Simulation summary

compound  space group  system  method  remark  result  measured
trigonal ScBN2  No. 156  -  DFT (PBE)  -  largest normal-mode wavenumber at the simulation cell's Brillouin-zone center 1153 1/cm  -
orthorhombic GaAlP2(100)  No. 31  thickness t = 7.7 Å  MACE-MPA-0+D3(BJ) (machine-learned potential)  -  specific surface energy 0.97 J/m2  -
MoSSe  -  substitutional Ta impurity at the Mo site in a sheet, 1 out of 12  DFT (PBE)  doubtful  E_vac − E_VBM 5.24 eV  -
monoclinic OsRuAl4(110)  No. 12  thickness t = 5.9 Å  hybrid DFT (HSE06)  -  computed band gap 0.00 eV  -
PtPdSi  F-43m  -  rev-vdW-DF2  -  density of electronic states g(E) within roughly 0.4 eV on either side of the Fermi level 0.391 states/eV per atom  -
rhombohedral Cs2HF(11-20)  No. 166  thickness t = 4.4 Å  HSE06@PBE  -  E_vac − E_VBM 3.82 eV  -
lonsdaleite (carbon)  -  substitutional P dopant, 1 out of 48  DFT (PBEsol)  -  substitutional energy 5.92 eV  -
trigonal Na2MnN2  No. 164  -  DFT (r2SCAN)  -  density of electronic states g(E) within roughly 0.2 eV on either side of the Fermi level 0.272 states/eV per atom; spin polarisation near the Fermi level 35.12 %; maximum local spin moment 2.625 μ_B  -
tetragonal RbMnSb(100)  No. 129  thickness t = 6.9 Å  DFT (PBEsol)  not the ground state  computed band gap 0.00 eV  -
RuCoNiSi6  Imm2  (100) surface, 3.8 Å film  DFT-LDA  -  density of electronic states g(E) within roughly 0.2 eV on either side of the Fermi level 0.499 states/eV per atom  -
pyrite-type iron diselenide  -  -  PET-OMat-S (machine-learned potential)  -  cell volume per atom 16.0 Å3/atom  FeSe2 (Pnnm): volume 16.58 Å³/atom (diffraction)
ZB gallium(III) arsenide  -  -  PET-MAD-S 1.6 (machine-learned potential)  -  G_Hill 40.69 GPa; E_Hill 100.3 GPa; C11 99.96 GPa; C12 43.82 GPa; C44 52.19 GPa; VRH Poisson's ratio 0.233  shear modulus 48.7 GPa, Young's modulus 117 GPa, C11 118.77 GPa (β-ZnS type, single crystal, 298 K), C12 53.8 GPa (zincblende, 300 K, recommended value), C44 59.4 GPa (at room temperature, on a single crystal), Poisson's ratio 0.244 (isotropic average of measured elastic constants)
hexagonal NbWO4  No. 187  -  r2SCAN+SOC  doubtful  density of electronic states g(E) within roughly 0.4 eV on either side of the Fermi level 0.325 states/eV per atom  -
cubic PdAu(110)  No. 221  thickness t = 6.8 Å  DFT (PBE)  doubtful  density of electronic states g(E) within roughly 0.2 eV on either side of the Fermi level 0.821 states/eV per atom  -
tetragonal Ga4AlP5(100)  No. 82  thickness t = 13.1 Å  PBE+D3  -  CBM depth below vacuum 3.32 eV  -
orthorhombic GaAl2PAs2(010)  No. 44  thickness t = 12.0 Å  HSE06@PBE  -  computed band gap 1.78 eV  -